Q: What does v2-sregTM give for the (101) surface of HfAgGe2 in P4/nmm (10.7 Å film)?
A: The density of states within about 0.2 eV of the Fermi energy is 0.597 states/eV per atom.

Task: estimate the PET-OMAD-S (machine-learned potential) result for CdHgMg2Se3Te in P1, No. 1.
Answer: bulk modulus 44 GPa

Task: estimate the PBEsol result for a (11-20)-oriented N3Ti4 surface in R-3m, No. 166 (5.9 Å thick).
Answer: work function Φ 3.2 eV

Q: What does HSE06 give for Rb substituting for Sr (10-fold site) in Sr3TiO5 in I4/mcm (1 in 12)?
A: The total magnetic moment per cell is 1 μ_B and the max. atomic spin moment ms is 0.489 μ_B.

Q: What does PET-MAD-S 1.6 (machine-learned potential) give for the Pb_Ag defect in Ag2Al7La2Sr in C2/m, No. 12 (site fraction 1/6)?
A: The substitution energy is 0.9 eV.

Q: What does HSE06+D3(BJ) give for a sheet of AsP in P21/m (1 layer)?
A: The EA is 3.8 eV.

Task: estimate the PET-OMat-S (machine-learned potential) result for a (100)-oriented Au3Hf2 surface in P4/nmm, No. 129 (3.5 Å thick).
Answer: surface formation energy 1.5 J m⁻²

Task: estimate the HSE06 result for the Y_Sb^0 defect in K2SbTe4Y in P2/m, No. 10 (32-atom supercell, referenced to the pure elements) (remark: doubtful: it includes the strain energy of another functional's geometry).
Answer: formation energy E_f -4.3 eV

Task: estimate the HSE06 result for CaMg5Pt6 in Cmmm, No. 65.
Answer: density of states within about 0.4 eV of the Fermi energy 0.195 states/eV per atom

Q: What does r2SCAN give for a (100)-oriented PtTe5 surface in P2/m, No. 10 (20.4 Å thick)?
A: The surface formation energy is 0.2 J m⁻².

Task: estimate the Stillinger-Weber (force field) result for Cd3Se3Te2Zn2 in Cm, No. 8.
Answer: volume 28 A^3/atom

Task: estimate the r2SCAN+D4 result for Al5GaP6Si6 in Cm, No. 8.
Answer: volume 20 A^3/atom

Q: What does HSE06 give for Pd2ScY in Immm, No. 71?
A: The volume is 20 A^3/atom.

Task: estimate the PBEsol result for RuTi3 in Immm, No. 71.
Answer: calculated band-gap energy 0.0 eV

Task: estimate the HSE06 result for a neutral Ce vacancy in ceria (CeO2) in Fm-3m (48-atom cell).
Answer: calculated width of the largest electronic gap close to EF 1.892 eV, calculated E_LUMO − E_HOMO 0.403 eV, total magnetic moment per cell 4 μ_B and max. atomic spin moment ms 0.478 μ_B
Experimentally, undoped CeO2 (fluorite, Fm-3m) has a band gap of 3.25 eV (powder, diffuse reflectance).

Q: What does r2SCAN give for a two-dimensional structure of Ni2Te3V in P21/m, No. 11 (1 monolayer)?
A: The density of states within about 0.2 eV of the Fermi energy is 0.546 states/eV per atom.

Task: estimate the r2SCAN+rVV10 result for the Mn_Ge defect in stannite-type Cu2GeSe4Zn (site fraction 1/4) (remark: doubtful: the moment doesn't fit the electron count, so bands are partly filled on this k-mesh).
Answer: total magnetic moment per cell 3.148 μ_B and max. atomic spin moment ms 4.064 μ_B

Task: estimate the LDA result for the Zn_Co defect in L21 AlCo2Ta (site fraction 1/16) (remark: doubtful: it includes the strain energy of another functional's geometry).
Answer: substitution energy 1.3 eV

Task: estimate the PBEsol result for the Mg_Lu defect (site 2 of 2) in Lu2O4Zn in C2/m, No. 12 (site fraction 1/8).
Answer: lattice constant a 13.19 Å, b 3.405 Å, c-axis length 9.571 Å, ⟨d⟩ from the doped site to its 7 NNs 2.316 Å and relative change in mean atomic volume -1.786 %

Q: What does MACE-MPA-0 (machine-learned potential) give for DyFeSi in P4/nmm, No. 129?
A: The volume is 17 A^3/atom.

Task: estimate the r2SCAN+rVV10 result for a neutral Mg interstitial in MgNi2O5 in C2221 (32-atom cell, from the pure elements).
Answer: formation energy E_f -4.2 eV

Task: estimate the r2SCAN+SOC result for the V_Hf^0 defect (site 1 of 2) in Hf3N6Nb2Zr in P-6m2, No. 187 (48-site supercell).
Answer: density of states within about 0.4 eV of the Fermi energy 0.268 states/eV per atom

Task: estimate the r2SCAN result for a (110)-oriented GaIn2Mg surface in I-4m2, No. 119 (4.4 Å thick).
Answer: work function Φ 4.1 eV

Task: estimate the WC result for a (110)-oriented GaIr2Zn surface in P4/mmm, No. 123 (12.7 Å thick) (remark: doubtful).
Answer: density of states within about 0.2 eV of the Fermi energy 0.615 states/eV per atom